DFT results

We ran MACE-MPA-0 (machine-learned potential) on Cd5SSe4 in I4/mmm and found that its elastic constant C44 is 24.65 GPa, its Poisson's ratio (Hill average) is 0.300, its longitudinal speed of sound in a polycrystal is 3.800 km/s, its transverse speed of sound in a polycrystal is 2.029 km/s and its elastic Debye temperature is 236.8 K.

We ran r2SCAN meta-GGA on Al3P2Sb in Imm2, no. 44 and found that its density is 3.167 g/cm³, its mean distance to the nearest neighbour is 2.416 Å, its lattice constant a is 4.027 Å, its lattice constant b is 12.09 Å, its lattice constant c is 5.700 Å and its mean distance from the Al site to its first shell of neighbours is 2.437 Å.

When SrAgSeCl in P4/nmm is calculated with DFT-LDA (remark: doubtful: it includes the strain energy of another functional's geometry), the energy of formation is -1.5 eV/atom.

When Be2Si2P3Sb in C2 is calculated with SCAN+rVV10, the mean electron mass is 0.28 m_e.

We ran HSE06 hybrid DFT on Ba4Sr2Te5S in Cm and found that its density is 4.864 g/cm³, its mean distance to the nearest neighbour is 3.344 Å, its lattice constant a is 25.08 Å, its lattice constant b is 4.814 Å, its lattice constant c is 8.359 Å and its β of the conventional cell is 109.4 °.

When Sr4GeS5 in I4, no. 79 (at a pressure of 4 GPa) is calculated with optB88-vdW, the volume is 25 Å³/atom.

When Pd2Cu3In in P-62m, no. 189 is calculated with PET-MAD-S 1.6 (machine-learned potential), the elastic constant C44 is 37.10 GPa, the Poisson's ratio (Hill average) is 0.321, the longitudinal speed of sound in a polycrystal is 3.902 km/s, the transverse speed of sound in a polycrystal is 2.005 km/s and the elastic Debye temperature is 274.8 K.

When CuC4N2H4Cl2 in C2/m (at 1.5 GPa) is calculated with r2SCANh, the largest spin moment on one atom is 0.659 μB.

We ran r2SCAN+D3(BJ) on ZrTaSnTe6 in P3m1, no. 156 and found that its volume is 30 Å³/atom.

When Cr5Cu in P2/m, no. 10 is calculated with r2SCAN+rVV10, the density of states within about 0.4 eV of the Fermi level is 0.889 states/eV per atom.

We ran MACE-MPA-0 (machine-learned potential) on Na2H2ClF3 in Pm, no. 6 (under biaxial strain of +3% in the (001) plane) and found that its energy relative to the unstrained cell is 3.047 meV/atom and its mean in-plane stress, positive in tension is 1.013 GPa.

Measurements on unstrained Cu2ZnGeS4 (I-4) find a band gap of 2.07 eV (300 K, optical transmission). We ran HSE06 hybrid DFT on kesterite CZGeS in I-4, no. 82 (under biaxial strain of -1.5% in the (110) plane) and found that its calculated smallest direct gap is 2.057 eV, its energy relative to the unstrained cell is 3.936 meV/atom and its mean in-plane stress, positive in tension is -2.249 GPa.